Simulation summary

orthorhombic Al<sub>4</sub>Cu<sub>2</sub>NiRh (space group Imm2) by SevenNet-0 (machine-learned potential) (remark: doubtful: it relaxed to a cell whose proportions differ from the given one's by over 8%) => volume 13.1 Å³/atom
TaNb2MoW12 (space group Fmmm) by DFT (PBEsol) => volume 15.9 Å³/atom
TiFe4In (space group F-43m), +1.6% biaxial strain in the (111) plane by DFT (r2SCAN) (remark: doubtful) => volume 14.1 Å³/atom
hexagonal CsBrF<sub>2</sub> (space group P6<sub>3</sub>/mmc) by hybrid DFT (HSE06) => volume 32.2 Å³/atom
Rh4CuAl3 (space group R-3m), +1% uniaxial strain along [1-100] by DFT (r2SCAN) => volume 13.1 Å³/atom
D03 SnNi<sub>3</sub> by DFT (r2SCAN) => volume 12.6 Å³/atom [experiment: volume = 13.37 Å³/atom (diffraction)]
RhCo5Ni4 (space group P3m1) by SevenNet-0 (machine-learned potential) => volume 11.5 Å³/atom
cubic SnPd<sub>7</sub> (space group Fm-3m) by DFT (r2SCAN) => volume 15.5 Å³/atom
rhombohedral AlIn<sub>6</sub>Sb<sub>7</sub> (space group R3m), +2% uniaxial strain along [0001] by DFT (r2SCAN) => volume 34.8 Å³/atom
orthorhombic Zn<sub>2</sub>BaSi (space group Cmcm) by hybrid DFT (HSE06) => volume 23.3 Å³/atom
PbCdSn4S6 (space group P2/m), at 4 GPa by DFT (r2SCAN) => volume 22.9 Å³/atom
tetragonal GaLiCl<sub>4</sub> (space group I-4) by WC => volume 26.8 Å³/atom
tetragonal GaMn<sub>6</sub>Ge (space group P4/mmm), +1% biaxial strain in the (100) plane by DFT (r2SCAN) => volume 13.5 Å³/atom
orthorhombic Ni<sub>3</sub>Pd<sub>3</sub>Fe<sub>2</sub> (space group Pmmm) by EAM (force field) => volume 12.8 Å³/atom
rhombohedral BiCaSeS (space group R3m) by DFT (PBEsol) => volume 25.6 Å³/atom
trigonal TaSi<sub>2</sub>C<sub>3</sub> (space group P3m1), at 6 GPa by MACE-MPA-0 (machine-learned potential) => volume 11.4 Å³/atom
hexagonal YKO<sub>2</sub> (space group P6<sub>3</sub>/mmc), at 10 GPa by DFT (LDA) => volume 13.9 Å³/atom
TlSe-type TlInS2 (space group I4/mcm) by DFT (PBEsol) => volume 24.8 Å³/atom [experiment: TlInS2 (P63/mmc): volume = 23.43 Å³/atom (diffraction)]
rhombohedral TlRb<sub>4</sub>H<sub>5</sub> (space group R-3m) by DFT (PBEsol) => volume 24.1 Å³/atom
Zr2Rh4NiIr (space group Cmmm) by DFT (PBEsol) => volume 14.6 Å³/atom
tetragonal SnTiS<sub>4</sub> (space group I-4) by DFT (PBEsol) => volume 25.3 Å³/atom
tetragonal ordered Hf<sub>0.5</sub>Zr<sub>0.5</sub>In<sub>3</sub> (space group P4/mmm) by DFT (PBEsol) => volume 21.6 Å³/atom
monoclinic C<sub>4</sub>H<sub>8</sub>N<sub>12</sub>O<sub>6</sub> (space group P2<sub>1</sub>/c) by rVV10 => volume 9.7 Å³/atom [experiment: volume = 10.07 Å³/atom (293 K, diffraction)]
rhombohedral BiInRb<sub>2</sub>Cl<sub>6</sub> (space group R3) by DFT (PBEsol) => volume 34.2 Å³/atom
WCu7 (space group Fm-3m) by optB88-vdW => volume 12.5 Å³/atom
orthorhombic Pd<sub>3</sub>V (space group Fmmm) by MEAM (force field) => volume 14.5 Å³/atom [experiment: Pd3V (I4/mmm): volume = 14.34 Å³/atom (diffraction)]
orthorhombic V<sub>2</sub>MgO<sub>5</sub> (space group Cmcm), -2.4% uniaxial strain along [001] by DFT (r2SCAN) => volume 12.5 Å³/atom
trigonal MgCd<sub>2</sub>Se<sub>2</sub>Te (space group P3m1) by MACE-MPA-0 (machine-learned potential) => volume 31.6 Å³/atom
monoclinic ZnSn<sub>4</sub>PbSe<sub>6</sub> (space group P2/m) by PET-OMat-S (machine-learned potential) => volume 27.1 Å³/atom
tetragonal FeRb<sub>3</sub>O<sub>4</sub> (space group I4/mmm) by DFT (PBEsol) => volume 19.4 Å³/atom
orthorhombic CuBaSO (space group Pmmm), -1.5% uniaxial strain along [001] by vdW-DF3-opt2 => volume 19.9 Å³/atom
tetragonal NiFe<sub>7</sub> (space group I4/mmm) by SevenNet-0 (machine-learned potential) => volume 11.5 Å³/atom